Calculated properties

| Crystal | Space group | Case | observed | Functional | Remark | Result |
|---|---|---|---|---|---|---|
| RuFe | Cm | +1% biaxial strain in the (001) plane | - | PBE+rVV10L | doubtful | mean density of states in a window of roughly ±0.2 eV centred on EF 1.475 states/eV per atom |
| SnGeO4 | No. 65 | - | - | PBE | - | lowest optical-branch frequency at the BZ center (negative for an imaginary mode) 35.59 1/cm |
| Cu3Au-type PtNi3 | - | - | saturation moment per atom = 0.38 μB (Cu3Au type (L1_2), ordered, annealed, ordered; extrapolated to 0 K) | PW91 | - | net spin moment 0.6 Bohr magnetons per atom |
| TiMo | No. 65 | at 12 gigapascals | - | revTPSS | - | N(EF) 1.078 states/eV per atom; mean carrier speed at the Fermi energy 4.784 10⁵ m/s |
| BiSbSeTe2 | R3m | at 3 GPa | - | PBE+D3 | - | lowest optical-branch frequency at the BZ center (negative for an imaginary mode) 51.64 1/cm |
| tetragonal BaTiO3 | P4mm | at 7.5 GPa | - | PBEsol | - | lowest optical-branch frequency at the BZ center (negative for an imaginary mode) -59.68 1/cm |
| NiAs-type CuSn | - | - | volume = 19.33 Å³/atom (diffraction) | CHGNet 0.3.0 (machine-learned potential) | - | V/N 19 Å³/atom |
| TiVMoSi6 | No. 3 | - | - | PET-MAD-S 1.6 (machine-learned potential) | - | GH 148.3 GPa; polycrystalline Young's modulus (Hill) 344.5 GPa |